Computed values

GaAl<sub>2</sub>BN<sub>4</sub> (I-42m, no. 121) / DFT-PBEsol / lattice constant a: 4.243 Å / lattice constant c: 8.319 Å / density: 4.224 g/cm³ / mean distance to the nearest neighbour: 1.722 Å / shortest distance from Ga to its first shell of neighbours: 1.972 Å / longest distance from Ga to its first shell of neighbours: 1.972 Å
rock-salt LiCl (Fm-3m), at 2.5 GPa / DFT-PBEsol / volume: 15.2 Å³/atom; vs lab value: LiCl (Fm-3m) at ambient pressure: volume = 17.00 Å³/atom (diffraction)
Ga<sub>3</sub>Ni<sub>2</sub> (P-3m1, no. 164) / vdW-DF2 / theoretical band gap: 0.00 eV
GaBP2 (P-4m2) / GLLB-SC / hole mass (harmonic mean over directions): 0.259 m_e